First-principles data

Formula; Symmetry; System; measured; Functional; Remark; Result
Co3NiSi8; I4/mmm, #139; (001) plane strained biaxially by +2.25%; -; PBEsol; -; "electronic density of states near the Fermi level (within about 0.4 eV) 0.272 states/eV per atom; elastic strain energy 8.725 meV/atom; average in-plane stress (σxx + σyy)/2 (tensile > 0) 5.109 GPa"
anatase TiO2; -; -; smallest direct gap 3.98 eV (anatase, experiment quoted from earlier work); HSEsol; -; calculated smallest valence-to-conduction band gap at the same k-point 3.895 eV
ZrNb2N3; P-62m, #189; -; -; PBE; -; average volume per atom 11.1 Å³/atom
RuCo4Si10; R-3m, #166; +3% [0001] uniaxial strain; -; PET-OMat-S (machine-learned potential); -; "elastic strain energy 5.252 meV/atom; axial stress under uniaxial loading (tensile positive) 3.980 GPa"
SnSSe; P21/m; -; SnSSe (alloy, P-3m1): band gap 1.59 eV (nanostructure, diffuse reflectance); PBE+D3(BJ); -; calculated band gap Eg 0.61 eV
GeSe; -; nanosheet, uniaxial Δa/a0 = +4.8%, with a the shortest lattice vector; -; LDA; -; "elastic strain energy 12.14 meV/atom; σ2D (uniaxial, tensile positive) 2.010 N/m"
Ba2TiSnO6; P4/mmm, #123; -1% [001] uniaxial strain; -; HSE06; -; calculated band gap Eg 3.93 eV
K2CdSiSe4; I-4, #82; -; -; LAK; doubtful; reciprocal of the direction-averaged inverse hole effective mass 1.991 mₑ
BaZrO3; I4/mcm, #140; -; -; r2SCAN; doubtful; reciprocal of the direction-averaged inverse hole effective mass 1.385 mₑ
MgGeN2; P3m1, #156; +1% biaxial strain in (0001), no Poisson relaxation; MgGeN2 (Pna21): band gap 4.28 eV (film, optical transmittance); GW (G0W0@PBE); -; calculated band gap Eg 1.10 eV
Tl6AsSbO6; Cm, #8; at 3 GPa; -; PBE; -; calculated band gap Eg 1.17 eV
ordered Ga0.5Al0.5P; P3m1, #156; at 8 GPa; -; r2SCAN; without LO-TO splitting; ω_max(Γ) 495 cm^-1
Rb2Sn2H5Br; P4/mmm; at 4 GPa; -; optB86b-vdW; doubtful; electronic density of states near the Fermi level (within about 0.2 eV) 0.068 states/eV per atom
Fe4P; Pm-3m, #221; -; -; LDA; -; "electronic density of states near the Fermi level (within about 0.2 eV) 1.307 states/eV per atom; near-EF spin polarization -41.88 %; largest local spin magnetic moment μ_spin 3.005 μB"
Pb3SeTe2; P-3m1, #164; at 2 GPa; -; GFN1-xTB (tight binding); -; average volume per atom 28.1 Å³/atom
PbAl2HfO6; P4/mmm; at 2 GPa; -; PBEsol; -; calculated band gap Eg 2.25 eV
MnTe2; Pa-3, #205; (110) plane strained biaxially by +3%; unstrained MnTe2 (pyrite, Pa-3): ordered moment 5 μB (for Mn); rev-vdW-DF2; -; "electronic density of states near the Fermi level (within about 0.4 eV) 0.776 states/eV per atom; near-EF spin polarization -23.60 %; largest local spin magnetic moment μ_spin 3.506 μB"
ordered Sc0.25In0.5Ga0.25N; Cm, #8; at 5 GPa; -; revTPSS; -; average volume per atom 14.0 Å³/atom
CoMnAs2; Pmn2_1, #31; at 12 GPa; -; LDA; -; "electronic density of states near the Fermi level (within about 0.2 eV) 0.792 states/eV per atom; near-EF spin polarization -55.22 %; largest local spin magnetic moment μ_spin 0.954 μB"
InS; -; nanosheet; -; PBEsol; -; in-plane ⟨Y2D⟩ 28.08 N/m
GeSSe; -; nanosheet, both in-plane lattice constants changed by +1%; -; MACE-MPA-0 (machine-learned potential); -; "elastic strain energy 2.062 meV/atom; mean in-plane 2D stress (positive = tensile) 0.898 N/m"
MgBeZn2S4; R3m, #160; -; -; PET-MAD-S 1.6 (machine-learned potential); -; average volume per atom 19.0 Å³/atom
Bi3SbSe6; -; sheet, +2% uniaxial strain in its plane, at right angles to a shortest lattice vector; -; PBE0@PBE; -; calculated band gap Eg 1.68 eV
Ba2ScTaO6; P4/mmm, #123; (001) plane strained biaxially by -3.6%; -; r2SCAN; -; static dielectric constant 159.2